Computed values

At the MACE-MPA-0 (machine-learned potential) level, a (11-20)-oriented surface of SrAs2O6 [#162] (4.9 Å film) shows a specific surface energy of 0.71 J/m2.

At the PET-OMAD-S (machine-learned potential) level, Hg3SeTe2 [#156] shows a V/N of 32.7 Å^3/atom.

According to PBEsol+D3(BJ), a (001)-cut slab of SiO2 (about 9 Å thick, with Se for the outermost O) has a calculated Eg^dir of 2.359 eV.

At the DFT (PBEsol) level, a (10-10)-cut slab of Ag3In intermetallic (about 8 Å thick, with Sb for the outermost In) shows a work function φ of 4.56 eV.

At the revPBE+D3(BJ) level, SeS2 [C2] (remark: doubtful: it relaxed to a cell whose proportions differ from the given one's by over 8%) shows a bulk modulus B of 26 GPa.

At the DFT (PBEsol) level, a (100)-oriented surface of FeCoNi intermetallic [#107] (6.1 Å film) shows a work function φ of 4.46 eV.

According to DFT (r2SCAN), the (100) surface of Na6PbO5 [I4mm] (11.7 Å film) (remark: doubtful: it includes the strain energy of another functional's geometry) has a specific surface energy of 1.04 J/m2.

In experiments on GeO2 (P3221), the volume is 13.53 Å³/atom (diffraction). At the DFT (LDA) level, hexagonal GeO2 shows a V/N of 12.8 Å^3/atom.

According to DFT (PBE), the (100) surface of ZnAuGe2 [Pmn21] (6.0 Å film) has a specific surface energy of 0.28 J/m2.

According to DFT (PBE), ordered In0.5Al0.5GaO3 [#146] has an electron effective mass of 0.23 m_0.

At the AM05 level, Bi2P2Te2S [#10] (remark: doubtful: the cell and its end members may not have kept one structure) shows a mixing enthalpy with respect to R-3m Bi2P2Te3 and R-3m Bi2P2S3 of 12.44 meV/atom.

According to DFT (PBE), a 2D form of tantalum molybdenum sulfide (TaMoS4) has a work function φ of 5.95 eV.

According to DFT (PBEsol), a neutral C vacancy (next to 3 Hf, 1 Nb and 2 Ta) in Hf2TaNbC4 [P2/m] (32-atom cell) has an average displacement of first-nearest-neighbor atoms away from the defect site of 0.084 angstrom and a maximum atomic displacement in the host lattice of 0.117 angstrom.

According to rev-vdW-DF2, a neutral vacancy on the W sublattice (VW) in NbWSe3Te [#156] (24-atom cell) (remark: doubtful) has an electronic density of states near the Fermi level (within about 0.4 eV) of 0.829 states/eV per atom.

At the DFT (PBE) level, a (10-10)-cut slab of zinc sulfide (ZnS) (about 10 Å thick) shows a lattice constant a of 3.843 angstrom, a cell length b of 6.302 angstrom, an average distance from each atom to its closest neighbor of 2.296 angstrom and a thickness t measured between outermost atomic centres of 8.119 angstrom.

At the WC level, Co2CuAg [Pmm2] shows a calculated bandgap energy of 0.00 eV.

According to PBEsol+D3(BJ), the (010) surface of NaLiH4N2 [Fdd2] (8.4 Å film) (remark: doubtful: it includes the strain energy of another functional's geometry) has a specific surface energy of 0.41 J/m2.

At the DFT (PBEsol) level, pyrite CuS2 shows a ΔEf of -0.20 eV atom⁻¹.

According to DFT (PBE), a (11-20)-oriented surface of ordered In0.4Al0.6Sb [#160] (6.8 Å film) has an ionization energy of 4.80 eV.

At the HSE03 level, substitutional As on the S site (AsS) in a sheet of copper tungsten sulfide (Cu2WS4) (6.25% As) shows a calculated widest band gap in the vicinity of the Fermi level of 1.150 eV, a calculated highest occupied to lowest unoccupied eigenvalue gap of 0.796 eV, a net spin magnetic moment per cell of 1 μB and a largest atomic spin magnetic moment of 0.253 μB.

At the DFT (r2SCAN) level, a (110)-oriented surface of niobium phosphide (NbP) [#109] (7.0 Å film) shows a work function φ of 3.91 eV.

At the GFN1-xTB (tight binding) level, Si4Ge2CSn [#156] (remark: doubtful: the cell and its end members may not have kept one structure) shows a mixing enthalpy with respect to P3m1 Si4Ge3Sn and P3m1 Si4C3Sn of 153.0 meV/atom.

According to DFT (LDA), a (10-10)-oriented surface of tungsten arsenide (WAs) [#186] (7.9 Å film) (remark: doubtful: it includes the strain energy of another functional's geometry) has a specific surface energy of 0.02 J/m2.

According to DFT (PBEsol), a neutral Pd vacancy (next to 6 In and 3 Lu) in LuPdIn [P31m] (27-atom cell, from the pure elements) has a formation energy of 1.44 eV.

According to PET-OMat-S (machine-learned potential), a (001)-oriented surface of CuAuSn intermetallic [#139] (12.8 Å film) has a specific surface energy of 0.63 J/m2.

According to DFT (r2SCAN), potassium rubidium hafnium chloride (KRbHfCl6) [#216] has a V/N of 28.3 Å^3/atom.

In experiments on MoIr (Pmma), the volume is 14.64 Å³/atom (diffraction). According to DFT (PBE), B19 MoIr [#51] has a V/N of 15.0 Å^3/atom.

In experiments on BN (cubic, F-43m), the electron affinity is -0.3 eV. According to HSE06@PBE, a sheet of BN [P-6m2] (2 layers) (remark: doubtful) has an EA of 0.96 eV.

According to DFT (PBE), ordered NaTa0.5Nb0.5S3 [#146] (remark: doubtful: the cell is unstable against strain in DFT) has an elastic stiffness c11 of 85.27 GPa, an elastic stiffness c12 of 46.34 GPa, an elastic stiffness c13 of 31.00 GPa, an elastic stiffness c33 of 59.47 GPa and an elastic stiffness c44 of -0.85 GPa.

At the r2SCAN+rVV10 level, a 2D form of ordered W0.5Mo0.5Se2 [#12] (2 layers) (remark: doubtful) shows an electron effective mass of 0.53 m_0.

According to revPBE, the (010) surface of MnP-type PdSi [Pnma] (3.5 Å film) has a work function φ of 4.42 eV.

According to DFT (r2SCAN), a (010)-oriented surface of ordered Pt2Ge0.5Si0.5 [#12] (4.0 Å film) has an electronic density of states near the Fermi level (within about 0.2 eV) of 0.479 states/eV per atom.